Calculated properties

We ran G0W0+BSE on β-cristobalite silicon dioxide (space group I-42d) (biaxial ε$_{∥}$ = +4.5%, (110) plane) and found that its E$_{b}$^exc of the direct-exciton ground state is 1.415 eV and its index of refraction at 589 nm (excitons included) is 1.479. Measurements on unstrained SiO2 (quartz, P3121) find a refractive index of 1.553 (at 589.3 nm, 293 K). Measurements on unstrained SiO2 (α-quartz, P3121) find an exciton binding energy of 0.6 eV (single crystal, approximate, absorption edge minus first exciton peak).
We ran DFT (r2SCAN) on Sc2AlSi2 (space group P4/mbm) and found that its lattice parameter along the a axis is 6.578 Å, its c-axis lattice parameter is 4.005 Å, its ρ is 3.316 g/cc and its average nearest-neighbor distance ⟨d$_{NN}$⟩ is 2.546 Å.
When the cesium rubidium magnesium bromide CsRb$_{2}$MgBr$_{5}$ (space group Immm) (biaxial ε$_{∥}$ = +0.75%, (100) plane) is calculated with mBEEF, the computed smallest direct gap is 4.667 eV.
When the scandium iron oxide Sc$_{3}$FeO (space group Pm-3m) (-1.5% (111) biaxial strain, out-of-plane dimension fixed) is calculated with DFT-PBEsol (remark: without LO-TO splitting), the highest-frequency Γ mode without LO–TO splitting is 531 cm^-1.
We ran hybrid DFT (HSE06) on the sodium lithium antimonide NaLi$_{2}$Sb (space group R3m) and found that its computed smallest direct gap is 1.097 eV.
When beta-Mg2P2O7 (space group C2/m) is calculated with PET-OMat-S (machine-learned potential), the lowest zone-center optical phonon frequency (negative if imaginary) is 55.74 cm^-1.
We ran PET-OMat-S (machine-learned potential) on ordered ZnS$_{0.2}$Se$_{0.8}$ (space group R3m) and found that its E$_{form}$ is -0.73 eV atom⁻¹.
We ran DFT (r2SCAN) on ordered SrSe$_{0.5}$Te$_{0.5}$ (space group R-3m) and found that its E$_{form}$ is -2.20 eV atom⁻¹.
When Zn3Se2Te (space group I-4m2) is calculated with PET-OMat-S+D3(BJ) (machine-learned potential) (remark: without LO-TO splitting), the highest-frequency Γ mode without LO–TO splitting is 220 cm^-1.
We ran GFN1-xTB (tight binding) on B3 beryllium selenide (biaxial ε$_{∥}$ = -1.6%, (110) plane) and found that its strain energy is 6.007 meV atom⁻¹ and its average in-plane normal stress (+ tensile, − compressive) is -3.633 GPa.
We ran MACE-MPA-0 (machine-learned potential) on intermetallic NbRu$_{3}$RhAl$_{3}$ (space group Amm2) and found that its lowest zone-center optical phonon frequency (negative if imaginary) is 136.5 cm^-1.
When LaCdAsO (space group P4/nmm) is calculated with SevenNet-0 (machine-learned potential), the E$_{form}$ is -1.82 eV atom⁻¹.
When Cs2SnBrI3 (space group Immm) is calculated with DFT (r2SCAN) (remark: doubtful: two programs disagree under PBEsol), the mean clamped-ion dielectric constant is 4.822 and the polarization-averaged long-wavelength refractive index is 2.196.
We ran PET-MAD-S 1.6 (machine-learned potential) on the strontium aluminum silicide SrAl$_{3}$Si (space group I4mm) and found that its E$_{form}$ is -0.28 eV atom⁻¹.
We ran DFT (r2SCAN) on the rhenium aluminum silicide ReAlSi (space group I4mm) and found that its E$_{form}$ is -0.52 eV atom⁻¹.
We ran PET-OMat-S (machine-learned potential) on the sodium thallium gallium selenide Na$_{2}$TlGaSe$_{6}$ (space group Cm) and found that its mean atomic volume is 29.1 Å³/atom.
When silver lanthanum molybdate (space group I-4) (at 15 GPa) is calculated with DFT-PBEsol, the mean atomic volume is 11.9 Å³/atom.
When the magnesium palladium antimonide Mg$_{2}$Pd$_{3}$Sb (space group P-3m1) is calculated with r²SCAN-L, the computed energy gap is 0.00 eV.
When the magnesium arsenide MgAs$_{2}$ (space group I4$_{1}$22) is calculated with DFT (r2SCAN), the computed energy gap is 1.18 eV.
We ran DFT (r2SCAN) on ZnCd$_{2}$Al$_{3}$Bi$_{3}$Te$_{3}$ (space group Cm) and found that its computed energy gap is 0.50 eV.
We ran DFT (r2SCAN) on intermetallic Sc$_{2}$Ag$_{3}$ (space group I4/mmm) and found that its lowest zone-center optical phonon frequency (negative if imaginary) is 89.80 cm^-1.
We ran DFT-PBEsol on intermetallic IrNiSn$_{4}$ (space group P4/mmm) and found that its room-temperature resistivity is 13.2 μΩ-cm.
When the niobium molybdenum aluminum carbide Nb$_{3}$MoAl$_{2}$C$_{2}$ (space group P3m1) is calculated with DFT (r2SCAN), the E$_{form}$ is -0.52 eV atom⁻¹.
We ran PET-OMAD-S (machine-learned potential) on Rb$_{2}$MgZnSTe$_{2}$ (space group Cm) (remark: without LO-TO splitting) and found that its highest-frequency Γ mode without LO–TO splitting is 387 cm^-1.
We ran DFT (r2SCAN) on Hg6S5Se (space group P31m) (on the lattice of Cd6S5Se) and found that its average nearest-neighbor distance ⟨d$_{NN}$⟩ is 2.553 Å and its average Hg-site bond length (4 nearest neighbors) is 2.565 Å.
When Sr$_{2}$CaO$_{2}$ClBr (space group I4mm) is calculated with PBEsol+D3, the E$_{form}$ is -2.90 eV atom⁻¹.
When MoOBr$_{2}$Cl$_{2}$ (space group P1) is calculated with rVV10, the mean atomic volume is 24.4 Å³/atom.
We ran DFT-PBEsol on intermetallic NbFe$_{2}$Ga (space group Fm-3m) (in the VFe$_{2}$Ga lattice) and found that its average nearest-neighbor distance ⟨d$_{NN}$⟩ is 2.444 Å and its average Nb-site bond length (8 nearest neighbors) is 2.444 Å.
When PbSiS2Se2 (space group C2) is calculated with DFT (r2SCAN), the transverse sound velocity v$_{t}$ of the polycrystalline aggregate is 1.498 km/s and the Debye temperature (elastic) is 161.9 K.
We ran r²SCAN+rVV10 on orthorhombic GeS (space group Pnma) (-0.8% uniaxial strain along [001]) and found that its mean atomic volume is 21.0 Å³/atom. Experiment gives unstrained GeS (Pnma) a volume of 20.54 Å³/atom (diffraction).
When ScTiAl6 (space group Fm-3m) is calculated with DFT (r2SCAN), the ρ is 3.260 g/cc, the average nearest-neighbor distance ⟨d$_{NN}$⟩ is 2.841 Å, the lattice parameter along the a axis is 8.036 Å, the average distance from Ti to its 12 nearest neighbors is 2.841 Å and the average distance from Sc to its 12 nearest neighbors is 2.841 Å.
We ran DFT (r2SCAN) on the magnesium scandium tantalum oxide Mg$_{2}$ScTaO$_{6}$ (space group R3) and found that its mean atomic volume is 11.0 Å³/atom.